Calculated properties

Task: estimate the HSE06 hybrid DFT result for V2W (space group Fd-3m, no. 227) (remark: without LO-TO splitting).
Answer: top zone-centre optical mode 467 cm-1

Task: estimate the vdW-DF-cx result for Sn2Se3Te (space group P3m1).
Answer: near-Fermi-level density of states (DOS, window half-width ≈ 0.2 eV) 0.264 states/eV per atom

Q: What does HSE06 hybrid DFT give for CN3Ti3W (space group P4/mmm, no. 123)?
A: The mean atomic volume is 9.6 A^3/atom.

Q: What does AM05 give for CsNa2Sc3Se6 (space group Cm, no. 8)?
A: The calculated minimum vertical band gap is 1.747 eV.

Task: estimate the r2SCAN meta-GGA result for AlGa2N3 (space group P3m1, no. 156).
Answer: a-axis lattice constant 3.154 angstrom, length of lattice vector c 7.727 angstrom, D_calc 5.202 g/cm3, average nearest-neighbor distance 1.917 angstrom, d_min(N–first shell) 1.883 angstrom and maximum distance from N to its first-shell neighbors 1.964 angstrom

Q: What does r2SCAN+D3(BJ) give for H2ILa (space group R-3m, no. 166) (remark: without LO-TO splitting)?
A: The top zone-centre optical mode is 1049 cm-1.

Q: What does HLE17 give for C3Si2Ti (space group Pmm2, no. 25)?
A: The electron effective mass is 0.72 mₑ.

Q: What does PET-MAD-S 1.6 (machine-learned potential) give for TiMo5IrAg (space group Pmm2)?
A: The ΔEf is 0.06 eV per atom.

Q: What does DFT (PBEsol) give for AgI3Mg (space group R-3, no. 148)?
A: The calculated minimum vertical band gap is 2.656 eV.

Task: estimate the MS1 result for CuNiRu2 (space group P4mm, no. 99).
Answer: near-Fermi-level density of states (DOS, window half-width ≈ 0.2 eV) 1.084 states/eV per atom and average electron speed at the Fermi level 3.479 10⁵ m/s

Q: What does PET-OMat-S (machine-learned potential) give for Ag2Br2HgI2 (space group P1, no. 1)?
A: The mean atomic volume is 37.2 A^3/atom.

Task: estimate the HSE06 hybrid DFT result for MoSiTi2 (space group P42/mmc, no. 131) (remark: doubtful: it includes the strain energy of another functional's geometry).
Answer: ΔEf -0.42 eV per atom

Q: What does PET-OMAD-S (machine-learned potential) give for Mg2SnTe4Tl2 (space group C2/m, no. 12)?
A: The frequency of the lowest Γ-point optical mode (negative values denote imaginary frequencies) is 29.28 cm-1.

Task: estimate the r2SCAN meta-GGA result for C40 Si2Ta.
Answer: a-axis lattice constant 4.780 angstrom, length of lattice vector c 6.554 angstrom, D_calc 9.109 g/cm3 and average nearest-neighbor distance 2.566 angstrom
Experiment gives it a = 4.773, c = 6.552 Å (CrSi2 type) and a density of 9140 kg/m³ (C40).

Q: What does r2SCAN+SOC give for AuCdNi2 (space group P4/mmm, no. 123) (uniaxially strained by -0.5% along [100])?
A: The mean atomic volume is 14.2 A^3/atom.

Q: What does r2SCAN+rVV10 give for kesterite CdCu2GeS4?
A: The mean atomic volume is 19.6 A^3/atom.
Experiment gives CdCu2GeS4 (Pmn21) a volume of 19.85 Å³/atom (diffraction).